First-principles data

PET-OMat-S (machine-learned potential) gives MgPt4Ag in F-43m a polycrystalline longitudinal sound velocity of 3.804 km s⁻¹, a polycrystalline transverse sound velocity of 1.674 km s⁻¹ and a Debye temperature from elastic constants of 216.5 K.
PBEsol predicts that CoNi2Cd in P4/mmm has a polycrystalline longitudinal sound velocity of 5.200 km s⁻¹, a polycrystalline transverse sound velocity of 2.663 km s⁻¹ and a Debye temperature from elastic constants of 382.8 K.
PBEsol gives NaLi2AgI4 in Aem2 a polycrystalline longitudinal sound velocity of 2.354 km s⁻¹, a polycrystalline transverse sound velocity of 0.942 km s⁻¹ and a Debye temperature from elastic constants of 97.29 K.
PET-MAD-S 1.6 (machine-learned potential) predicts that rocksalt YAs in Fm-3m has a polycrystalline longitudinal sound velocity of 5.138 km s⁻¹, a polycrystalline transverse sound velocity of 3.090 km s⁻¹ and a Debye temperature from elastic constants of 349.6 K.
PBEsol predicts that Al5P2AsSb2 in Imm2 has a polycrystalline longitudinal sound velocity of 5.742 km s⁻¹, a polycrystalline transverse sound velocity of 3.195 km s⁻¹ and a Debye temperature from elastic constants of 366.1 K.
MACE-MPA-0 (machine-learned potential) gives Li3MgO in Pm-3m a polycrystalline longitudinal sound velocity of 6.846 km s⁻¹, a polycrystalline transverse sound velocity of 3.982 km s⁻¹ and a Debye temperature from elastic constants of 547.9 K.
SevenNet-l3i5 (machine-learned potential) gives PdPt3Ge8 in Pm-3m a polycrystalline longitudinal sound velocity of 3.248 km s⁻¹, a polycrystalline transverse sound velocity of 0.771 km s⁻¹ and a Debye temperature from elastic constants of 99.34 K.
In experiments on TiCo (Pm-3m), the Debye temperature is 400 K (from elastic constants, quoted from Siethoff). SevenNet-0 (machine-learned potential) predicts that CsCl-type TiCo has a polycrystalline longitudinal sound velocity of 5.638 km s⁻¹, a polycrystalline transverse sound velocity of 2.189 km s⁻¹ and a Debye temperature from elastic constants of 312.5 K.
SevenNet-l3i5 (machine-learned potential) gives L12 Ni3Pt in Pm-3m a polycrystalline longitudinal sound velocity of 4.981 km s⁻¹, a polycrystalline transverse sound velocity of 2.458 km s⁻¹ and a Debye temperature from elastic constants of 357.4 K.
PET-OMat-S (machine-learned potential) gives Sc3GeN in Pm-3m a polycrystalline longitudinal sound velocity of 6.731 km s⁻¹, a polycrystalline transverse sound velocity of 3.967 km s⁻¹ and a Debye temperature from elastic constants of 511.8 K.
SevenNet-l3i5 (machine-learned potential) predicts that Ti6InSn in Pm-3 has a polycrystalline longitudinal sound velocity of 5.040 km s⁻¹, a polycrystalline transverse sound velocity of 2.075 km s⁻¹ and a Debye temperature from elastic constants of 266.7 K.
PET-MAD-S 1.6 (machine-learned potential) predicts that In3GaAl2Sb6 in Cm (Cm configuration, 67% heteroatomic pairs) has a polycrystalline longitudinal sound velocity of 3.828 km s⁻¹, a polycrystalline transverse sound velocity of 2.100 km s⁻¹ and a Debye temperature from elastic constants of 219.5 K.
r2SCAN gives Mg5MnPt6 in Immm (remark: not the ground state) a polycrystalline longitudinal sound velocity of 4.357 km s⁻¹, a polycrystalline transverse sound velocity of 2.328 km s⁻¹ and a Debye temperature from elastic constants of 311.4 K.
r2SCAN predicts that Co3Pd in Pmmn has a polycrystalline longitudinal sound velocity of 5.613 km s⁻¹, a polycrystalline transverse sound velocity of 2.832 km s⁻¹ and a Debye temperature from elastic constants of 414.2 K.
PET-OMat-S (machine-learned potential) predicts that WCo2 in Fd-3m has a polycrystalline longitudinal sound velocity of 5.307 km s⁻¹, a polycrystalline transverse sound velocity of 2.933 km s⁻¹ and a Debye temperature from elastic constants of 425.0 K.
PBEsol gives B2 NiAl in Pm-3m a polycrystalline longitudinal sound velocity of 6.783 km s⁻¹, a polycrystalline transverse sound velocity of 3.591 km s⁻¹ and a Debye temperature from elastic constants of 525.3 K.
PBEsol predicts that Fe2NiSn3 in Cmmm has a polycrystalline longitudinal sound velocity of 4.960 km s⁻¹, a polycrystalline transverse sound velocity of 2.703 km s⁻¹ and a Debye temperature from elastic constants of 349.7 K.
rVV10 gives LuRuZn4 in F-43m a polycrystalline longitudinal sound velocity of 4.563 km s⁻¹, a polycrystalline transverse sound velocity of 2.561 km s⁻¹ and a Debye temperature from elastic constants of 339.7 K.
MACE-MPA-0 (machine-learned potential) predicts that AgRu7 in Fm-3m has a polycrystalline longitudinal sound velocity of 6.322 km s⁻¹, a polycrystalline transverse sound velocity of 3.526 km s⁻¹ and a Debye temperature from elastic constants of 482.2 K.
PET-OMat-S (machine-learned potential) gives TiRu3 in Pm-3m a polycrystalline longitudinal sound velocity of 5.808 km s⁻¹, a polycrystalline transverse sound velocity of 3.017 km s⁻¹ and a Debye temperature from elastic constants of 414.4 K.
MACE-MPA-0 (machine-learned potential) predicts that rocksalt NpBi (remark: doubtful: the cell is unstable against strain in DFT) has a polycrystalline longitudinal sound velocity of 2.818 km s⁻¹, a polycrystalline transverse sound velocity of 1.605 km s⁻¹ and a Debye temperature from elastic constants of 166.1 K.
MACE-MPA-0 (machine-learned potential) predicts that Sr2LuFeO6 in Fm-3m (remark: not the ground state) has a polycrystalline longitudinal sound velocity of 5.705 km s⁻¹, a polycrystalline transverse sound velocity of 3.158 km s⁻¹ and a Debye temperature from elastic constants of 442.6 K.
PET-MAD-S 1.6 (machine-learned potential) predicts that Ag3SeH in Pm-3m has a polycrystalline longitudinal sound velocity of 3.378 km s⁻¹, a polycrystalline transverse sound velocity of 1.086 km s⁻¹ and a Debye temperature from elastic constants of 147.1 K.
EAM (force field) predicts that Co7Au in Fm-3m (remark: doubtful: the cell is unstable against strain in DFT) has a polycrystalline longitudinal sound velocity of 4.801 km s⁻¹, a polycrystalline transverse sound velocity of 2.255 km s⁻¹ and a Debye temperature from elastic constants of 330.7 K.